| Formula | Space group | lab value | Theory | Remark | Formation energy [eV per atom] |
|---|---|---|---|---|---|
| kesterite Cu$_2$ZnSnS$_4$ | - | formation enthalpy -467.6 kJ/mol | GGA-PBE | - | -0.5 |
| In$_2$AlN$_3$ | #164 | - | GGA-PBE | doubtful: it includes the strain energy of another functional's geometry | -0.1 |
| Sc$_2$InN$_3$ | #139 | - | GGA-PBE | - | -1.2 |
| Al$_2$PbSnO$_6$ | #123 | - | LDA | doubtful: it includes the strain energy of another functional's geometry | -0.8 |
| Cu2CdSnO4 | P4mm | - | GGA-PBE | - | -0.7 |
| InCuH$_2$O$_2$ | #5 | - | GGA-PBEsol | - | -0.7 |
| Na$_6$CS | #187 | - | PBE+D3(BJ) | doubtful: it includes the strain energy of another functional's geometry | 0.1 |
| Mg2Zn3O5 | R3m | - | vdW-DF2 | - | -2.4 |
| AgFeGeO4 | P6222 | - | PBE+U | - | -1.5 |
| CoHf$_2$ | #225 | - | GGA-PBE | - | -0.1 |
| K$_2$Hg$_2$AsSb | #187 | - | GGA-PBEsol | - | -0.3 |
| SnPbSSe | #160 | - | LDA | - | -0.5 |
| VTiCN | #8 | - | r²SCAN | - | -1.2 |
| Ru$_2$Pt | #155 | - | optB86b-vdW | doubtful: it includes the strain energy of another functional's geometry | 0.1 |
| LaAgV2O6 | P4/mmm | - | GGA-PBEsol | doubtful: it includes the strain energy of another functional's geometry | -2.4 |
| W$_2$N | #141 | W2N (Fm-3m): formation enthalpy -71 kJ/mol (298 K) | GGA-PBEsol | - | -0.2 |
| In$_2$Ga$_5$As$_2$Sb$_5$ | #8 | - | GGA-PBEsol | - | -0.1 |
| YNiPdAl3 | P63/mmc | - | GGA-PBEsol | - | -0.7 |
| NaAg$_2$SbS$_4$ | #121 | - | PET-OMAD-S (machine-learned potential) | - | -0.3 |
| MgZnZr2O6 | R3 | - | GGA-PBEsol | - | -2.9 |
| NaLiTa$_2$O$_6$ | #155 | - | SevenNet-l3i5 (machine-learned potential) | - | -2.7 |
| Cd7HgS8 | Cm | - | LDA | doubtful: it includes the strain energy of another functional's geometry | -0.6 |
| ScGa2AlS6 | R3 | - | LDA | - | -1.1 |
| Ga$_2$AlAsSb$_2$ | #44 | - | PET-OMat-S (machine-learned potential) | - | -0.2 |